EuHg [Pm-3m, #221]
functional: HSE06 hybrid DFT
volume: 30.8 Å^3/atom
observed: volume 29.21 Å³/atom (diffraction)

ZrCo5NiGe6 [Cmm2, #35], (010)-plane biaxial strain: +1%
functional: DFT (PBEsol)
volume: 13.0 Å^3/atom